Experimentally, N4Zr3 (I-43d) has a volume of 10.94 Å³/atom (diffraction). According to TM, c-N$_4$Zr$_3$ has a mean atomic volume of 11 Å^3/atom.
In the lab, As2Pt (Pa-3) shows a volume of 17.70 Å³/atom (diffraction). At the DFT-PBEsol level, pyrite-type As$_2$Pt shows a mean atomic volume of 18 Å^3/atom.
At the DFT-r2SCAN level, Al$_4$In$_3$N$_8$Ti [P3m1] shows a mean atomic volume of 13 Å^3/atom.
At the PET-OMAD-S (machine-learned potential) level, Al$_3$As$_3$InP [R3m] shows a mean atomic volume of 24 Å^3/atom.
At the PET-OMat-S (machine-learned potential) level, CoCrNiPt [Pmmm] shows a mean atomic volume of 12 Å^3/atom.
According to rev-vdW-DF2, S$_4$WZn [C2/c] has a mean atomic volume of 22 Å^3/atom.
At the DFT-PBEsol level, Ga$_3$Mg$_3$Ni$_2$Pd [P-6] shows a mean atomic volume of 15 Å^3/atom.
At the EAM (force field) level, AlMo [Fd-3m] shows a mean atomic volume of 17 Å^3/atom.
Measurements on CaO3Ru (Pnma) find a volume of 11.29 Å³/atom (diffraction). According to DFT-r2SCAN, orthorhombic perovskite CaO$_3$Ru has a mean atomic volume of 11 Å^3/atom.
According to DFT-PBEsol, TaTiW$_2$ [Imm2] has a mean atomic volume of 16 Å^3/atom.
According to SevenNet-l3i5 (machine-learned potential), Al$_2$GaNi$_4$Y [R-3m] has a mean atomic volume of 14 Å^3/atom.
According to r2SCAN+rVV10, Bi$_2$S$_2$Te [R-3m] has a mean atomic volume of 29 Å^3/atom.
At the PET-OMat-S (machine-learned potential) level, TaW [P-1] shows a mean atomic volume of 17 Å^3/atom.
At the DFT-r2SCAN level, Cu$_2$Se$_4$SnTl$_2$ [Fmm2] shows a mean atomic volume of 25 Å^3/atom.
At the optB88-vdW level, SnTe$_4$W [P1] shows a mean atomic volume of 31 Å^3/atom.
At the DFT-r2SCAN level, La$_3$LuO$_6$ [Cm] shows a mean atomic volume of 16 Å^3/atom.